monoclinic WMoS4 (No. 8), 2D slab, 1 layer thick by HSE06@PBE => calculated minimum direct band gap 2.372 eV [measured: bulk Mo0.5W0.5S2 (alloy, P63/mmc): smallest direct gap 1.86 eV (300 K, A exciton transition energy, exciton binding not added)]
(100)-oriented theta-aluminum(III) oxide surface, film thickness 5.8 Å by PBEsol => E_vac − E_CBM 3.0 eV [measured: Al2O3 (amorphous): electron affinity 3 eV]
tetragonal Hf2Ge (No. 140), point defect V_Ge (q = 0), calculated in a cell of 24 atoms by PBEsol => average outward relaxation of the first-neighbor shell around the defect -0.022 Å, maximum host-atom displacement 0.049 Å
tetragonal SrCo2As2 (No. 139) by PBE => electronic density of states near the Fermi level (within about 0.2 eV) 0.671 states/eV per atom, spin polarization near the Fermi level 27.50 %, highest spin moment of any atom 0.498 μ_B
pyrite-type PtSb2 (Pa-3), (111) surface, 3.7 Å film by r²SCAN (remark: doubtful: the cells may differ in a second way, such as a distortion that only some of them made, so their differences needn't come from the stated change) => electronic density of states near the Fermi level (within about 0.4 eV) 0.295 states/eV per atom
trigonal TiSnSe4 (No. 156), point defect Ga_Ti, site fraction 1/4 by MACE-MPA-0+D3(BJ) (machine-learned potential) => ΔE_sub 2.3 eV
WP (P-6m2), (11-20) surface, 11.2 Å film by PBE (remark: doubtful: it includes the strain energy of another functional's geometry) => surface formation energy 2.4 J m⁻²
cubic WS3 (tungsten(VI) sulfide) (No. 221) by PET-MAD-S 1.6 (machine-learned potential) => mean atomic volume 25 Å^3/atom
BeZn2S2Se (P3m1), (11-20) surface, 7.5 Å film by HSE06@PBE => calculated Eg 3.7 eV
(010)-oriented orthorhombic Y2Sc3N5 surface (No. 71), film thickness 9.4 Å by PBE => calculated Eg 0.2 eV
HfRh3 (Pm-3m), (111) surface, 6.7 Å film by PBEsol => surface formation energy 2.5 J m⁻²
(11-20)-oriented trigonal InAlAs2 surface (No. 156), film thickness 6.2 Å by HSEsol => E_vac − E_CBM 4.2 eV
SnSb2Te4, point defect In_Sn in a sheet, site fraction 1/4 by r²SCAN => vacuum work function 4.7 eV
trigonal Ta2W2Se5Te3 (No. 156), point defect Te_W (q = 0) (next to 6 Se), calculated in a cell of 36 atoms by PBE+D3(BJ) => electronic density of states near the Fermi level (within about 0.4 eV) 0.429 states/eV per atom
AlAs (Imm2), Pb substituting for Al, under -1.5% of biaxial strain in the (110) plane, 1 in 16 by r²SCAN (remark: doubtful) => net spin magnetic moment per cell 0.925 μ_B
PtSnMoSe6 (R3), sheet, 2 layers by r2SCAN+rVV10 (remark: doubtful: the cells may differ in a second way, such as a distortion that only some of them made, so their differences needn't come from the stated change) => ionisation energy 5.6 eV
Ir (iridium), (001) facet, film thickness 21.1 Å by vdW-DF-C09 (remark: doubtful: it includes the strain energy of another functional's geometry) => surface formation energy 3.9 J m⁻²
(10-10)-oriented hcp yttrium surface (No. 194), film thickness 15.6 Å by PBEsol => calculated Eg 0.0 eV [measured: bulk Y (α, P63/mmc): band gap 0 eV (a metal, no gap)]
HgTe (F-43m), (110) surface, 4.7 Å film by HSEsol => E_vac − E_CBM 3.7 eV [measured: HgTe (F-43m): electron affinity 5.5 eV]
(100)-oriented orthorhombic SrSbBr surface (No. 43), film thickness 6.2 Å by rSCAN (remark: doubtful: the cells may differ in a second way, such as a distortion that only some of them made, so their differences needn't come from the stated change) => E_vac − E_CBM 3.8 eV
SbNbSe4, sheet, under +3% of biaxial strain in its plane by PBE => a-axis lattice constant 3.840 Å, b-axis length 7.035 Å, thickness excluding van der Waals radii 3.025 Å
cubic Ta2C (ditantalum carbide) (No. 227), (001) facet, film thickness 8.8 Å by optB88-vdW => electronic density of states near the Fermi level (within about 0.2 eV) 0.688 states/eV per atom
PdSi, (001) film, about 12 Å thick, with Ge for the outermost Si by PBEsol => average nearest-neighbour interatomic distance 2.421 Å, thickness excluding van der Waals radii 11.37 Å, distance from a substituted site to the nearest host atom in the film 2.518 Å
TiSi2-type titanium digermanide by PBE => mean atomic volume 16 Å^3/atom [measured: volume 15.97 Å³/atom (diffraction)]
rhombohedral TiTaSi2 (No. 166), point defect V_Si (q = 0), pure-element reservoirs, 28-atom supercell by PBE => formation energy E_f 1.4 eV
Ga2AlAs3 (P3m1), neutral Al-on-Ga antisite (site 2 of 2), 24-atom cell, from the pure elements by PET-OMat-S+D3(BJ) (machine-learned potential) => formation energy E_f -0.2 eV
tetragonal AgInSe2 (AISe) (No. 129), (100) facet, film thickness 3.9 Å by PBEsol => vacuum work function 4.4 eV
rhombohedral Sr5Al9 (No. 166), point defect V_Al (q = 0) (11-fold site), calculated in a cell of 28 atoms by PBE => electronic density of states near the Fermi level (within about 0.4 eV) 0.486 states/eV per atom
(11-20)-oriented rhombohedral GaAlN2 surface (No. 160), film thickness 4.7 Å by HSE06@PBE => E_vac − E_CBM 3.6 eV
(100)-oriented orthorhombic InGaAs2 surface (No. 31), film thickness 8.3 Å by HSEsol => calculated Eg 1.7 eV [measured: Ga0.5In0.5As (alloy): band gap 0.8 eV (polycrystal, 100 K, direct, n = 5e16 to 2.5e18 cm-3, photoconductivity)]
hexagonal VWSi (No. 189) by PBE => electronic density of states near the Fermi level (within about 0.4 eV) 0.597 states/eV per atom
(111)-oriented cubic HfIr3 surface (No. 221), film thickness 4.5 Å by r²SCAN => vacuum work function 4.6 eV